DFT results

Task: estimate the HSE06@PBE result for the (100) facet of Ga₂AlPAs₂ (space group I-4m2) (film thickness 5.9 Å).
Answer: calculated minimum direct energy gap 1.323 eV

Q: What does PBEsol give for Si-site Ge in B20 NiSi (with 25% germanium)?
A: The unit-cell parameter a is 4.520 Å, the average of the 7 shortest interatomic distances from the doping site is 2.445 Å and the change in cell volume per atom is 3.379 %.

Task: estimate the PBEsol result for the (100) surface of CeRu2Si2 (space group I4/mmm) (4.2 Å film) (remark: doubtful).
Answer: magnetic moment per atom 0.00 μ_B/atom

Q: What does RPBE give for the (010) facet of TiGeO₄ (space group Cmmm) (film thickness 12.9 Å) (remark: doubtful: it includes the strain energy of another functional's geometry)?
A: The E_surf is 0.49 J/m².

Q: What does PBE0@PBE give for luzonite-type InGa3P4 (space group P-43m)?
A: The calculated VBM–CBM gap is 2.45 eV.

Task: estimate the PBE result for neutral Li in an interstitial position in M'-YTaO₄ (space group P2/c) (24 atoms/cell).
Answer: maximum change in position of a host atom 0.243 Å

Q: What does PBE give for Ge2HfSiN4O2 (space group P1)?
A: The enthalpy of formation is -1.09 eV atom⁻¹.

Q: What does PBEsol give for the (100) facet of Ti₂CN (space group Pmmn) (film thickness 6.0 Å)?
A: The E_surf is 3.51 J/m².

In the lab, unstrained MgF2 (P42/mnm) shows a band gap of 12.4 eV (reflectance).
Q: What does PBE0@PBE give for rutile MgF₂ (space group P4₂/mnm) (ε_biaxial = +1.5%, strain plane (001))?
A: The calculated largest E_g near the Fermi energy is 9.854 eV and the calculated gap between the highest occupied and lowest unoccupied levels is 9.854 eV.

Q: What does LDA give for the (0001) facet of Fe₃Ni₂ (space group R-3m) (film thickness 12.3 Å)?
A: The magnetic moment per atom is 1.92 μ_B/atom.

Q: What does PBEsol give for the (010) facet of ordered In₀.₅Ga₀.₂₅Al₀.₂₅As (space group Cm) (film thickness 8.3 Å)?
A: The E_surf is 0.61 J/m².

Task: estimate the LDA result for the neutral Si vacancy (site 4 of 4) in GeSi₄C (space group Imm2) (30 atoms/cell).
Answer: maximum change in position of a host atom 0.559 Å

Q: What does PBEsol give for the (11-20) facet of ordered PbS₀.₅Se₀.₅ (space group R-3m) (film thickness 4.3 Å) (remark: doubtful: it includes the strain energy of another functional's geometry)?
A: The E_surf is 0.28 J/m².

Q: What does PBE+D3(BJ) give for a sheet of CdZnP2S6 (space group C2) (2 layers)?
A: The electron affinity (EA) is 4.05 eV.

Q: What does PBE give for HfZr₂N₃ (space group I4/mmm)?
A: The atomic volume is 12.0 Å³/atom.

Q: What does PBE give for Si-site Ge (next to 2 Hf, 3 Mo, 6 Si and 1 Ti) in ordered Hf₀.₅Ti₀.₅MoSi₂ (space group Pmm2) (with 6.25% germanium)?
A: The unit-cell parameter a is 3.038 Å, the unit-cell parameter b is 7.898 Å, the length of lattice vector c is 5.268 Å, the average of the 12 shortest interatomic distances from the doping site is 2.871 Å and the change in cell volume per atom is 0.507 %.